Calculations on Cd1 Ge1 Na2 S4 in I-42m, #121 with PBEsol yield a K_0 of 40 GPa. Calculations on I1 Te2 in C2/m, #12 with r2SCAN+D3(BJ) yield a K_0 of 18 GPa. With r2SCAN, we obtain for the Hf-Mo-Ir compound Hf4MoIr3 in I4/mmm, #139 a K_0 of 213 GPa. Calculations on Al1 Mn1 O8 Sb2 in Cmmm, #65 with PET-OMat-S (machine-learned potential) yield a K_0 of 160 GPa. With LDA, we obtain for VMnCoCu in Pmmm (remark: doubtful) a K_0 of 238 GPa. Calculations on Hf4Zn2Ga5 in P2/m with SevenNet-l3i5 (machine-learned potential) yield a K_0 of 107 GPa. With PET-OMat-S (machine-learned potential), we obtain for MoRuSi in Pnma a K_0 of 246 GPa. Calculations on the sodium niobium vanadium sulfide Na2NbVS4 in P-6m2, #187 with SevenNet-l3i5 (machine-learned potential) yield a K_0 of 60 GPa. With vdW-DF2, we obtain for Hg2 Si1 Te4 in I-42m, #121 a K_0 of 29 GPa. Calculations on Ba2ZrSnO6 in P4/mmm with SCAN yield a K_0 of 167 GPa. Calculations on SrNi2Ga2 in I4/mmm with PBEsol yield a K_0 of 68 GPa. With PET-OMAD-S (machine-learned potential), we obtain for B4 C4 Ca1 Sr1 in P4/nbm, #125 a K_0 of 135 GPa. Calculations on Al1 Br1 O1 in Pmmn, #59 with r2SCAN+D3(BJ) yield a K_0 of 53 GPa. Calculations on the cesium sodium arsenide CsNa2As in Fm-3m, #225 with PBEsol+D3 yield a K_0 of 20 GPa. Calculations on the Y-Ga compound YGa in Cmcm, #63 with HSE06 yield a K_0 of 70 GPa. Calculations on the magnesium cadmium mercury telluride Mg4CdHgTe6 in P1, #1 with MACE-MPA-0 (machine-learned potential) yield a K_0 of 33 GPa. With HSE06, we obtain for the Mg-Zn-Ga compound Mg6ZnGa2 in P-62m, #189 a K_0 of 47 GPa. Experiment gives GaP (cubic, F-43m) a bulk modulus of 89 GPa. With r2SCAN, we obtain for GaP in Pa-3 a K_0 of 82 GPa. With MACE-MPA-0 (machine-learned potential), we obtain for As1 Cd1 P1 Pd5 Y1 in P4mm, #99 a K_0 of 114 GPa. Calculations on the lithium niobium sulfide Li7Nb12S24 in P-1, #2 with r2SCAN yield a K_0 of 62 GPa. In experiments on V15Fe (alloy, Im-3m), the bulk modulus is 172 GPa (ultrasonic pulse-echo). Calculations on the V-Fe compound V15Fe in Cmmm, #65 with PET-OMat-S (machine-learned potential) yield a K_0 of 176 GPa. Calculations on the zirconium vanadium nickel silicide Zr2VNi4Si4 in Imm2, #44 with MACE-MPA-0 (machine-learned potential) yield a K_0 of 162 GPa. With PET-MAD-S 1.6 (machine-learned potential), we obtain for Cu5Si in C2/m a K_0 of 140 GPa. Calculations on the Ti-Mo-Rh compound Ti2MoRh in Fm-3m, #225 with PET-OMat-S (machine-learned potential) yield a K_0 of 185 GPa. Calculations on the ruthenium silicide Ru11Si5 in Pm-3m, #221 with r2SCAN (remark: doubtful: the cell is unstable against strain in DFT) yield a K_0 of 275 GPa. With EAM (force field), we obtain for ZrCo5 in F-43m a K_0 of 181 GPa. With PBEsol, we obtain for the hafnium zirconium vanadium nitride Hf2ZrVN4 in Pmmm, #47 a K_0 of 268 GPa. With PBEsol, we obtain for ordered Mg0.4Cd0.6S in I-4m2, #119 (in the unit cell of Mg2Cd3Se5) a K_0 of 31 GPa. Calculations on Cs3 Ge1 Sb3 in Cm, #8 with MACE-MPA-0 (machine-learned potential) yield a K_0 of 15 GPa. With r2SCAN+D3(BJ), we obtain for CBrN in R3m a K_0 of 11 GPa. Calculations on the Sc-Cu-Ga-Sn compound Sc6Cu2Ga3Sn in I4mm, #107 with MACE-MPA-0 (machine-learned potential) yield a K_0 of 75 GPa. Calculations on the tantalum sulfide Ta2S5 in C2/c, #15 with MACE-MPA-0 (machine-learned potential) yield a K_0 of 37 GPa.